Calculated properties

hybrid DFT (HSE06) gives a (100)-oriented MgTiO3 surface [P-1] (film thickness 10.0 Å) an electron affinity χ of 1.33 eV. DFT (r2SCAN) gives Ni substituting for Ru in La4RuZn2 [C2/m] (1 in 4) a lattice parameter a of 11.78 Å, a b of 5.245 Å, a lattice parameter c of 7.878 Å, an average of the 8 shortest interatomic distances from the doping site of 2.906 Å and a relative variation of the volume per atom of -0.556 %. MGGAC predicts that Pt5TlAs [P4/mmm] has a DOS near EF (about ±0.4 eV) of 0.208 states/eV per atom. DFT (r2SCAN) predicts that indium substituting for germanium (InGe) in Ti4Co7Ge6 [Im-3m] (substituted fraction x = 1/12) has a substitutional energy of 1.41 eV. HLE16 predicts that cadmium substituting for gallium (CdGa) in ordered Ga0.4Al0.6N [Imm2] (substituted fraction x = 1/10) has a total spin moment per cell of 1 μB and a largest single-site spin moment (m_max) of 0.319 μB. MACE-MPA-0 (machine-learned potential) gives Sc2RhPd [P4/mmm] a VRH shear modulus G of 41.79 GPa, an aggregate Young's modulus Y (VRH) of 112.0 GPa, a c11 of 170.6 GPa, a c12 of 89.38 GPa, a c13 of 93.93 GPa and a c33 of 155.6 GPa. LAK predicts that Be substituting for Zn in kesterite Cu2ZnGeS4 [I-4] (1 in 4) has a calculated largest energy gap near the Fermi level of 1.397 eV and a calculated occupied-unoccupied gap of 1.397 eV. When undoped Cu2ZnGeS4 (I-4) is measured, the band gap is 2.25 eV (single crystal, spectroscopic ellipsometry at room temperature). DFT (r2SCAN) gives a (100)-oriented NaBeP surface [P4/nmm] (film thickness 5.6 Å) an electron affinity χ of 2.82 eV.